DFT results

scandium zinc gallium selenide (ScZn3GaSe6) (R3m, rhombohedral) / r²SCAN+D3(BJ) / lattice constant a: 3.942 Å / unit-cell edge length c: 56.91 Å / crystallographic density D_x: 5.104 g/cc / ⟨d_NN⟩: 2.446 Å
GaCdAsS (R3m, rhombohedral) / r²SCAN / lattice constant a: 4.051 Å / unit-cell edge length c: 20.22 Å / crystallographic density D_x: 5.012 g/cc / ⟨d_NN⟩: 2.419 Å
ordered ScSe0.5Te0.5 (C2/m, monoclinic) / r²SCAN / lattice constant a: 6.928 Å / lattice constant b: 4.003 Å / unit-cell edge length c: 6.983 Å / crystallographic density D_x: 5.388 g/cc / ⟨d_NN⟩: 2.769 Å / average distance between Te and its 6 nearest neighbours: 2.997 Å
calcium yttrium oxide (CaY2O4) (Cmcm, orthorhombic) / r²SCAN / lattice constant a: 3.299 Å / lattice constant b: 10.99 Å / unit-cell edge length c: 10.88 Å / crystallographic density D_x: 4.744 g/cc / ⟨d_NN⟩: 2.251 Å
cesium bismuth oxide (Cs2Bi2O5) (P1, triclinic), -0.75% uniaxial strain parallel to [100] / GGA-PBEsol / lattice constant a: 5.846 Å / lattice constant b: 6.667 Å / unit-cell edge length c: 6.941 Å / crystallographic density D_x: 6.052 g/cc / ⟨d_NN⟩: 2.276 Å / smallest first-neighbour distance of cesium: 2.880 Å
cobalt aluminum germanide (Co4Al3Ge) (P4/mmm, tetragonal), -3% (001) biaxial strain / GGA-PBEsol / lattice constant a: 2.751 Å / unit-cell edge length c: 11.80 Å / crystallographic density D_x: 7.240 g/cc / ⟨d_NN⟩: 2.420 Å / smallest first-neighbour distance of cobalt: 2.409 Å / maximum first-shell bond length around cobalt: 3.006 Å
r-boron nitride, pressurized to 3 GPa / r²SCAN+rVV10 / lattice constant a: 2.496 Å / unit-cell edge length c: 9.170 Å / crystallographic density D_x: 2.499 g/cc / ⟨d_NN⟩: 1.441 Å / smallest first-neighbour distance of nitrogen: 1.441 Å / maximum first-shell bond length around nitrogen: 1.441 Å [expt.: BN (rhombohedral, R3m) at ambient pressure: a = 2.504, c = 10.01 Å (hexagonal axes), density 2.25 g/cm³]
cadmium lead tin telluride (CdPb3Sn2Te6) (Pm, monoclinic), pressurized to 3 GPa / GGA-PBEsol / lattice constant a: 6.232 Å / lattice constant b: 4.375 Å / unit-cell edge length c: 13.11 Å / crystallographic density D_x: 8.069 g/cc / ⟨d_NN⟩: 3.057 Å / ⟨d⟩ from the Te site to its 6 NNs: 3.101 Å
zinc indium oxide (Zn3In2O6) (R3m, rhombohedral), +1.5% (0001) biaxial strain / HSE / lattice constant a: 3.458 Å / unit-cell edge length c: 41.36 Å / crystallographic density D_x: 6.067 g/cc / ⟨d_NN⟩: 2.010 Å / smallest first-neighbour distance of indium: 1.997 Å / maximum first-shell bond length around indium: 2.241 Å
potassium strontium zinc sulfide (K2SrZn2S4) (C2/m, monoclinic) / HSE / lattice constant a: 15.84 Å / lattice constant b: 4.043 Å / unit-cell edge length c: 8.030 Å / crystallographic density D_x: 3.010 g/cc / ⟨d_NN⟩: 2.614 Å / cell angle beta (conventional cell): 114.3 °
rubidium technetium fluoride (RbTcF6) (Fm-3m, cubic) / r²SCAN / lattice constant a: 9.354 Å / crystallographic density D_x: 2.413 g/cc / ⟨d_NN⟩: 1.991 Å
FeZn2 intermetallic (Cmcm, orthorhombic) / r²SCAN / lattice constant a: 2.613 Å / lattice constant b: 14.16 Å / unit-cell edge length c: 4.234 Å / crystallographic density D_x: 7.912 g/cc / ⟨d_NN⟩: 2.563 Å
ScGaAl2N4 (Cmmm), +1.2% uniaxial strain along [100] / r²SCAN / lattice constant a: 6.029 Å / lattice constant b: 8.369 Å / unit-cell edge length c: 3.007 Å / crystallographic density D_x: 4.918 g/cc / ⟨d_NN⟩: 2.080 Å / smallest first-neighbour distance of gallium: 2.042 Å
Ca4Ag3AuP4 (Imm2) / r²SCAN / lattice constant a: 4.309 Å / lattice constant b: 15.56 Å / unit-cell edge length c: 7.453 Å / crystallographic density D_x: 5.348 g/cc / ⟨d_NN⟩: 2.700 Å
SbAsN6 (R3, rhombohedral), +1% uniaxial strain parallel to [11-20] / r²SCAN / lattice constant a: 7.037 Å / unit-cell edge length c: 6.564 Å / crystallographic density D_x: 4.930 g/cc / ⟨d_NN⟩: 1.579 Å / smallest first-neighbour distance of antimony: 2.160 Å / maximum first-shell bond length around antimony: 2.169 Å
PtNiRu2 intermetallic (P4/mmm, tetragonal) / r²SCAN / lattice constant a: 3.722 Å / unit-cell edge length c: 3.837 Å / crystallographic density D_x: 14.24 g/cc / ⟨d_NN⟩: 2.632 Å / average distance between Ru and its 12 nearest neighbours: 2.659 Å
yttrium orthoaluminate (Imma, orthorhombic), -2% uniaxial strain parallel to [100] / r²SCAN / lattice constant a: 5.099 Å / lattice constant b: 7.458 Å / unit-cell edge length c: 5.259 Å / crystallographic density D_x: 5.443 g/cc / ⟨d_NN⟩: 1.950 Å / smallest first-neighbour distance of yttrium: 2.233 Å [expt.: unstrained YAlO3 (Pnma): density 5.37 g/cm³ (298 K, Ce-activated)]
MnP-type nickel monosilicide (Pnma, orthorhombic), +4.5% (001) biaxial strain / r²SCAN / lattice constant a: 5.352 Å / lattice constant b: 3.493 Å / unit-cell edge length c: 5.319 Å / crystallographic density D_x: 5.796 g/cc / ⟨d_NN⟩: 2.294 Å / smallest first-neighbour distance of silicon: 2.294 Å [expt.: NiSi (orthorhombic Pnma): a = 5.178, b = 3.331 Å (Pnma setting, powder XRD, on the paper's own axes); unstrained NiSi (Pnma): density 5.927 g/cm³ (X-ray)]
GdCu4In intermetallic (F-43m, cubic) / GGA-PBEsol / lattice constant a: 7.155 Å / crystallographic density D_x: 9.542 g/cc / ⟨d_NN⟩: 2.667 Å [expt.: a = 7.233 Å (295 K, powder X-ray diffraction)]
zinc-blende SiGe (F-43m) / r²SCAN / lattice constant a: 5.544 Å / crystallographic density D_x: 3.927 g/cc / ⟨d_NN⟩: 2.400 Å / smallest first-neighbour distance of silicon: 2.400 Å / maximum first-shell bond length around silicon: 2.400 Å
iron diantimonide (Pnnm, orthorhombic) / r²SCAN / lattice constant a: 5.796 Å / lattice constant b: 6.509 Å / unit-cell edge length c: 3.147 Å / crystallographic density D_x: 8.374 g/cc / ⟨d_NN⟩: 2.562 Å [expt.: a = 5.82, b = 6.52, c = 3.19 Å (marcasite, single crystal, on the paper's own axes), density 8.27 g/cm³ (marcasite, from X-ray cell)]
lanthanum gold oxide (LaAuO2) (R-3m, rhombohedral) / HSE / lattice constant a: 3.871 Å / unit-cell edge length c: 17.88 Å / crystallographic density D_x: 7.899 g/cc / ⟨d_NN⟩: 2.110 Å / smallest first-neighbour distance of gold: 2.000 Å / maximum first-shell bond length around gold: 2.000 Å
lanthanum copper gold germanide (LaCuAuGe2) (I-4m2, tetragonal) / r²SCAN / lattice constant a: 4.317 Å / unit-cell edge length c: 10.48 Å / crystallographic density D_x: 9.260 g/cc / ⟨d_NN⟩: 2.681 Å
TaNb2Mo3 intermetallic (Cmmm, orthorhombic) / r²SCAN / lattice constant a: 3.216 Å / lattice constant b: 4.636 Å / unit-cell edge length c: 13.42 Å / crystallographic density D_x: 10.87 g/cc / ⟨d_NN⟩: 2.752 Å